CsLiTiF6 (Pbcn): calculated and measured properties

Volume: calculated: DFT (r2SCAN) 15.58 Å³/atom | expt.: 15.73 Å³/atom (295 K, diffraction)